{"formula": "C1 Mo1 N1 Nb1", "sg": "P6₃mc, no. 186", "xc": "PET-MAD-S 1.6 (machine-learned potential)", "formation enthalpy [eV atom⁻¹]": -0.57}
{"formula": "γ-gallium selenide", "case": "neutral Seᵢ, Se-rich case, periodic cell with 28 atoms", "xc": "PBE+D3", "remark": "doubtful: it includes the strain energy of another functional's geometry", "formation enthalpy [eV]": 1.07}
{"formula": "Pb2SSe", "sg": "P4mm", "case": "(110) surface, 12.3 Å film", "observed": "bulk PbS0.5Se0.5 (alloy, Fm-3m): band gap 0.33 eV (300 K)", "xc": "HSE06@PBE", "computed direct band gap [eV]": 1.668}
{"formula": "B1 Cs1 O8 P2 Zn1", "sg": "P1̄, no. 2", "xc": "PBE0@PBE", "computed energy band gap [eV]": 8.10}
{"formula": "Hg1 Se4 Si1 Zn1", "sg": "I4̄, no. 82", "case": "neutral Si_Se, cell size N_atoms = 35", "xc": "GGA-PBE", "computed widest DOS gap near the Fermi level E_F [eV]": 0.973, "computed energy gap between occupied and unoccupied states [eV]": 0.973}
{"formula": "GaAl11", "sg": "Amm2", "xc": "GGA-PBEsol", "unit-cell edge length a [Å]": 9.391, "unit-cell parameter b [Å]": 2.853, "unit-cell edge length c [Å]": 14.69}
{"formula": "Mo1 Ru3", "sg": "P6₃/mmc, no. 194", "case": "neutral Va_Mo, cell size N_atoms = 24", "xc": "DFT-LDA", "average DOS within approximately ±0.4 eV of the Fermi level [states/eV per atom]": 1.001}
{"formula": "GeSn3O8", "sg": "Immm", "case": "N substituting for O (site 3 of 3), 1 in 16", "xc": "PBE+D3", "total spin magnetic moment of the cell [Bohr magnetons]": 1, "largest local spin magnetic moment μ_spin [Bohr magnetons]": 0.859}
{"formula": "1T-TiSSe", "case": "2D sheet, 1-layer-thick film", "xc": "r²SCAN", "average DOS within approximately ±0.2 eV of the Fermi level [states/eV per atom]": 0.177}
{"formula": "Ni1 Si1 Ti1", "sg": "F4̄3m, no. 216", "case": "(110)-oriented surface, 5.9 Å thin film", "xc": "DFT-LDA", "remark": "doubtful: it includes the strain energy of another functional's geometry", "surface formation energy [J/m2]": 2.75}
{"formula": "Ga1 In1 O3", "sg": "Cm, no. 8", "case": "F_O (next to 2 Ga), 1 of 18 replaced", "xc": "GGA-PBE", "substitution energy [eV]": -0.29}
{"formula": "Al5 Ga3 Se4 Te4", "case": "2D sheet", "xc": "GGA-PBEsol", "unit-cell edge length a [Å]": 7.795, "unit-cell parameter b [Å]": 13.51, "height difference Δz between the highest and lowest atoms [Å]": 4.987}
{"formula": "Mg3 S1 Se1 Te1", "sg": "Imm2, no. 44", "case": "(100)-oriented surface, 4.3 Å thin film", "xc": "HSE", "remark": "doubtful: the cells may differ in a second way, such as a distortion that only some of them made, so their differences needn't come from the stated change", "computed direct band gap [eV]": 3.317}
{"formula": "layered hexagonal aluminum nitride", "case": "O_N, 1 of 24 replaced", "xc": "GGA-PBEsol", "unit-cell edge length a [Å]": 3.312, "unit-cell edge length c [Å]": 4.146, "average nearest-neighbor distance at the 5-coordinate dopant site [Å]": 2.037, "volume change per atom [%]": 0.794}
{"formula": "orthorhombic zinc germanium nitride", "sg": "Pna2₁, no. 33", "case": "(100)-oriented surface, 8.2 Å thin film", "xc": "revPBE+D3(BJ)", "CBM depth below vacuum [eV]": 4.24}
{"formula": "C54 titanium disilicide", "case": "Ta_Ti, (010)-oriented, in-plane biaxial strain of -3%, 1 of 12 sites doped", "xc": "GGA-PBE", "unit-cell edge length a [Å]": 4.663, "unit-cell parameter b [Å]": 8.302, "unit-cell edge length c [Å]": 8.327, "average nearest-neighbor distance at the 10-coordinate dopant site [Å]": 2.662, "volume change per atom [%]": 0.173}
{"formula": "Cd1 O6 Sn2 Zn1", "sg": "R3, no. 146", "case": "neutral Va_Sn (site 1 of 2), cell size N_atoms = 40", "xc": "GGA-PBE", "total spin magnetic moment of the cell [Bohr magnetons]": 4.001, "largest local spin magnetic moment μ_spin [Bohr magnetons]": 0.431}
{"formula": "Co1 Cu1", "sg": "R3̄m, no. 166", "case": "(112̄0)-oriented surface, 3.7 Å thin film", "xc": "EAM (force field)", "surface formation energy [J/m2]": 2.03}
{"formula": "Al1 B1 N2", "sg": "Cm, no. 8", "case": "(010)-oriented surface, 5.3 Å thin film", "xc": "GGA-PBEsol", "ionization energy [eV]": 5.04}
{"formula": "4H-silicon carbide", "case": "(101̄0)-oriented surface, d_slab = 10.7 Å, hydrogen termination", "xc": "GGA-PBEsol", "CBM depth below vacuum [eV]": 2.52}
{"formula": "Mo7 Ti1", "sg": "Cmmm, no. 65", "case": "Nb_Mo (site 1 of 4), doped with 3.57% niobium", "xc": "r²SCAN", "unit-cell edge length a [Å]": 6.318, "unit-cell parameter b [Å]": 8.898, "unit-cell edge length c [Å]": 4.472, "average nearest-neighbor distance at the 8-coordinate dopant site [Å]": 2.754, "volume change per atom [%]": 0.453}
{"formula": "B19 TiPt", "case": "(100)-oriented surface, 9.3 Å thin film", "xc": "GGA-PBEsol", "WF [eV]": 4.44}
{"formula": "Cl6 Cr1 Ti1", "sg": "C2, no. 5", "xc": "rev-vdW-DF2", "unit-cell edge length a [Å]": 6.091, "unit-cell parameter b [Å]": 10.54, "unit-cell edge length c [Å]": 6.097, "crystallographic density D_x [g/cm3]": 2.809, "mean nearest-neighbour distance [Å]": 2.369, "conventional-cell β [degrees]": 109.2}
{"formula": "Cd1 Cl1 Hg1 P1", "sg": "R3m, no. 160", "case": "2D sheet, 1-layer-thick film", "xc": "PBEsol+D3(BJ)", "remark": "doubtful: the k-mesh, or the interpolation on it, may be too coarse", "WF [eV]": 4.17}